Ti3VMn4 [P4/mmm] | PBEsol (remark: doubtful: the average over energy may be far from the value at the Fermi level itself, and can even change the other way) | electronic DOS in a window of about ±0.4 eV centered on the Fermi energy 1.004 states/eV per atom
MgLa2Co2 [P4/mbm], (101) face, film 8.7 angstroms in thickness | OFR2 (remark: doubtful: it includes the strain energy of another functional's geometry) | surface energy γ 0.70 J/m²
titanium(IV) oxide-II [Pbcn], platinum at the titanium position (Pt(Ti)), 1 of 8 replaced | optB86b-vdW | theoretical largest energy gap near the Fermi level 1.524 eV | theoretical HOMO-LUMO energy gap ΔEHL 1.524 eV; vs lab value: TiO2 (Pbcn): band gap = 3.18 eV (powder, nanostructure, valence-loss EELS and UV-VIS diffuse reflectance)
Sr6Ga5N [R-3c], Fe substituting for Ga (3-fold site), 1 in 10 | PBEsol | substitution energy 2.36 eV